First-principles data

With LDA, we obtain for an ultrathin sheet of TaS$_2$ a lowest zone-center optical phonon frequency (negative if imaginary) of 228.8 cm-1. Calculations on tetragonal Ga$_8$CuLu$_2$ in No. 123 with PET-OMat-S (machine-learned potential) yield a lowest zone-center optical phonon frequency (negative if imaginary) of 53.93 cm-1. Calculations on orthorhombic perovskite TiBaO$_3$ (-1% biaxial strain in the (010) plane) with PBEsol yield a lowest zone-center optical phonon frequency (negative if imaginary) of 101.5 cm-1, an average high-frequency dielectric constant of 6.120 and a mean long-wavelength refractive index of 2.474. In experiments on unstrained TiBaO3 (orthorhombic, Amm2), the refractive index is 2.395 (at 589 nm, least principal value). In experiments on unstrained TiBaO3 (tetragonal perovskite, P4mm), the electronic permittivity is 5.3 (single crystal, ellipsometry). With PET-OMat-S (machine-learned potential), we obtain for MoRuSi in F-43m a lowest zone-center optical phonon frequency (negative if imaginary) of 232.7 cm-1. Calculations on tetradymite-type Sb2SeTe2 in R-3m (+2.25% uniaxial strain along [11-20], other dimensions held) with PBE+D3(BJ) yield a lowest zone-center optical phonon frequency (negative if imaginary) of 46.06 cm-1. With PBEsol, we obtain for 4H-ZnS in P63mc (+0.8% biaxial strain in the (0001) plane) a lowest zone-center optical phonon frequency (negative if imaginary) of 55.11 cm-1, an average high-frequency dielectric constant of 6.033, a mean long-wavelength refractive index of 2.456 and a linear birefringence (e-ray index minus o-ray index) of -0.001. Experiment gives unstrained ZnS (ZnS type) an electronic permittivity of 5.07. Experiment gives unstrained ZnS (phase not stated) a refractive index of 2.37 (single value). Experiment gives unstrained ZnS (wurtzite, P63mc) a size of the birefringence of 0.02. With MACE-MPA-0 (machine-learned potential), we obtain for monoclinic Sn$_2$Au$_3$Ag$_3$ in No. 6 a lowest zone-center optical phonon frequency (negative if imaginary) of 30.88 cm-1. With RPBE, we obtain for tetragonal Al$_2$NP in No. 115 a lowest zone-center optical phonon frequency (negative if imaginary) of 207.8 cm-1.